DFT results

formula	symmetry	case	method	remark	result	experiment
LaZnPS	R-3m	neutral missing Zn atom, 32-atom simulation cell	DFT (PBEsol)	doubtful	theoretical widest gap near the Fermi level 0.384 eV	-
Lu2SiO5	P21/c	Ce substituting for Lu (site 2 of 2), 1 in 8	DD-r2SCANH	doubtful	theoretical widest gap near the Fermi level 5.398 eV	undoped Lu2SiO5 (C2/c): optical gap = 6.6 eV (8 K)
TiSn₃S₇Se	R3m	Al-on-Sn substitution, on 1 of 6 sublattice sites	hybrid DFT (HSE06)	-	theoretical widest gap near the Fermi level 0.996 eV; theoretical gap between filled and empty levels 0.000 eV	-
Pb3TiSn2O9	P3m1	neutral Pb vacancy (site 1 of 3), 30-atom cell	vdW-DF	-	theoretical widest gap near the Fermi level 2.228 eV; theoretical gap between filled and empty levels 0.000 eV	-
CsCl₂	I4/mmm	Ba-on-Cs substitution, on 1 of 10 sublattice sites	B1WC	-	theoretical widest gap near the Fermi level 2.232 eV; theoretical gap between filled and empty levels 2.232 eV; net spin moment of the cell 1 μB; largest spin moment on one atom 0.390 μB	-
K₂MgSnTe₄	I-42m	-	HSEsol	-	theoretical widest gap near the Fermi level 1.690 eV; theoretical gap between filled and empty levels 1.690 eV	-
cubic antiperovskite Ca₃GeO	-	Ba-on-Ca substitution, on 1 of 21 sublattice sites	HSE12s	-	theoretical widest gap near the Fermi level 0.338 eV; theoretical gap between filled and empty levels 0.338 eV	Ca3GeO (Imma): optical gap = 0.8 eV (from a Tauc plot for a direct gap, at room temperature, by diffuse reflectance, on a pressed powder)
ZnSnO3	R32	Ge substituting for Sn, 25% Ge	hybrid DFT (HSE06)	-	theoretical widest gap near the Fermi level 3.182 eV; theoretical gap between filled and empty levels 3.182 eV	ZnSnO3 (phase not stated): band gap = 3.5 eV (1e+20 carriers per cm³)
AlB2N3	Pm	-	DFT (LDA)	-	theoretical widest gap near the Fermi level 3.194 eV; theoretical gap between filled and empty levels 3.194 eV	-
Cs₂KMoF₆	Fm-3m	-	hybrid DFT (HSE06)	-	theoretical widest gap near the Fermi level 4.338 eV; theoretical gap between filled and empty levels 4.338 eV; largest spin moment on one atom 1.996 μB	-
Cd₄Se₃Te	P3m1	P-on-Se substitution (site 1 of 6), on 1 of 18 sublattice sites	hybrid DFT (HSE06)	doubtful	theoretical widest gap near the Fermi level 1.172 eV	-
2H-tungsten ditelluride	-	Ru-on-W substitution, 12.5% Ru substitution	evGW0@r2SCAN	-	theoretical widest gap near the Fermi level 0.602 eV; theoretical gap between filled and empty levels 0.602 eV	WTe2 (1T'): band gap = 0.06 eV (monolayer, film, epitaxial, approximate, spin-orbit gap, STS and ARPES)